Simulation summary

crystal & symmetry & system & method & remark & calculated band-gap energy [eV] & experiment \\
\hline
Ca4SeSr2Te5 & No. 12 & +2% uniaxial strain along [010] & HSE & - & 2.32 & - \\
Br3ClI2Ti2 & No. 6 & +1.5% shear strain between [001] and [010] & DFT-LDA & doubtful: the gap is so narrow that the bands may be crossed or inverted & 0.12 & - \\
Ag2CoGaSc4 & No. 166 & - & r²SCAN+rVV10 & - & 0.00 & - \\
GaBPAs & R3m & +2.4% biaxial strain in the (0001) plane & DD-RSH-CAM & - & 1.48 & - \\
SnSSe & R3m & - & HISS & - & 0.00 & SnSSe (alloy, P-3m1): band gap 1.59 eV (nanostructure, diffuse reflectance) \\
chalcopyrite CuAlSe2 & I-42d & - & M05 & - & 3.39 & band gap 2.65 eV (chalcopyrite, 110 K, direct) \\
La2BiAs & P4/mmm & at 1 GPa & HSE & - & 0.00 & - \\
ordered In0.4Al0.6P & No. 160 & +2% biaxial strain in the (0001) plane & B3LYP & - & 2.54 & - \\
C6H6BrN & P21/m & at 6 GPa & MS1 & - & 3.76 & - \\
Na2Se5 & No. 12 & - & HSE & - & 1.12 & - \\
N3Nb2Ta & No. 155 & - & HSE & - & 0.00 & - \\
ordered Si0.5Ge0.4Sn0.1 & No. 44 & - & HSE & - & 0.67 & - \\
monoclinic HNaO & No. 11 & - & HSE & - & 4.62 & - \\
F6HgPt & No. 148 & - & HSE & - & 3.72 & - \\
CdPbSTe & No. 160 & +3% biaxial strain in the (0001) plane & HSEsol & - & 0.64 & - \\
As2CuNa5 & No. 166 & - & DFT-LDA & - & 0.17 & - \\
ordered Mo0.25W0.75Te2 & No. 9 & - & HSE06+D3(BJ) & - & 0.00 & - \\
CdPbSeTe & No. 129 & on the lattice of CdHgSeTe & HSE & - & 0.00 & - \\
Be3CdMg3S7 & No. 160 & - & GGA-PBEsol & - & 2.22 & - \\
Ac2HfN2O2 & No. 139 & - & revPBE0 & - & 2.84 & - \\
ordered HfTe1.25S0.75 & No. 8 & - & DFT-LDA & - & 0.00 & - \\
InS3Sn & No. 12 & - & r²SCAN+D3(BJ) & - & 0.96 & - \\
CoCu2Hf2IrSc2 & No. 115 & - & GGA-PBEsol & - & 0.00 & - \\
AgF3Li2 & No. 164 & at 3 GPa & DFT-LDA & - & 1.97 & - \\